Computed values

formula	space group	system	functional	remark	magnetic moment [μB/atom]	experimental value
Fe7Pt	Im-3m, cubic	constrained to the Fe7Ni lattice	WC	-	2.2	-
YVCu2Te4	P2/m	-	DFT-r2SCAN	-	0.3	-
CoF6Pt	R-3, rhombohedral	(10-10)-plane biaxial strain: +1.6%, cell clamped out of plane	DFT-HSE06	-	0.4	-
Ruddlesden-Popper Fe2O6Sr3	I4/mmm, tetragonal	strained +1.5% in shear between [001] and [110]	DFT-HSE06	not the ground state	0.9	-
AuFeO2	R-3m, rhombohedral	-	DFT-r2SCAN	-	1.2	-
F6GaInMn	P312, trigonal	biaxial ε_∥ = +1.5%, (0001) plane	DFT-r2SCAN	-	0.6	-
Ag3PdTi4	P4/mmm, tetragonal	constrained to the Sc4PdAg3 lattice	DFT (LDA)	-	0.2	-
elpasolite Cs2CuF6K	-	-	AK13	-	0.2	-
Ga3GdO6	R3, rhombohedral	ε_[0001] = -1.2%, uniaxial	MGGAC	-	0.7	-
Fe2CuPt	P4/mmm	-	PBEsol+SOC	-	1.5	-
Ag4EuMg2Sr5	I4/mmm, tetragonal	-	DFT-PBEsol	-	0.6	-
CoTiNi2N	P4/mmm	-	DFT-r2SCAN	doubtful	0.1	-
Au3Ni3Pd2	C222, orthorhombic	-	DFT (LDA)	-	0.2	-
AuNTi3	Pm-3m, cubic	biaxial ε_∥ = +3%, (001) plane	r²SCAN+D3(BJ)-ATM	-	0.2	-
Mn2MoNiO6	R3, rhombohedral	-	DFT-PBEsol	-	0.7	-
Fe3MgSn2	P6/mmm, hexagonal	-	DFT-HSE06	-	1.3	-
FeMn5	Cmmm, orthorhombic	-	DFT-r2SCAN	doubtful	1.3	-
GdMg10Y	C2/m, monoclinic	-	DFT (LDA)	-	0.6	-
Mo3SSe3Te2	P3m1, trigonal	constrained to the Zr3SSe3Te2 lattice	r²SCAN+rVV10	-	0.7	-
CeCuGe	P63/mmc, hexagonal	biaxial ε_∥ = -1.6%, (0001) plane	AM05	-	0.3	unstrained CeCuGe (P63/mmc): saturation moment per atom = 0.4 μB (powder, 4.2 K, magnetization to 35 T extrapolated to zero field)
AuNi2Pt3	P4/mmm, tetragonal	at a pressure of 2.5 GPa	DFT (LDA)	-	0.2	-
GeMnSnTe4	Cm, monoclinic	-	r²SCAN+rVV10	-	0.6	-
Fe2CoPt3	P2/m	-	PBEsol+SOC	-	1.5	-
LaTi2Ga2	I4/mmm	on the lattice of LaSc2Ga2	MS-PBEl	-	0.5	-
CrFeW2	Fm-3m, cubic	constrained to the Ta2CrFe lattice	WC	doubtful: the run may have ended in a false, metastable or unconverged electronic or spin state	0.0	-
CrGa2S4	P-3m1, trigonal	-	TM	-	0.5	-
Cu3Ti5	P-4m2, tetragonal	-	vdW-DF	-	0.1	-
gadolinium vanadate	P4/nbm, tetragonal	ε_[110] = -2%, uniaxial	DFT-PBEsol	-	1.2	-
Cl4In3O4V	Fmm2, orthorhombic	-	LDA+U	-	0.2	-
Cl2MnO2Sr2	I4/mmm, tetragonal	-	r²SCAN+rVV10	-	0.7	-
Bi4Gd3LaY4	C2/m, monoclinic	-	DFT-PBEsol	-	1.9	-
Cu2FePd	P4mm, tetragonal	-	DFT-HSE06	-	0.9	-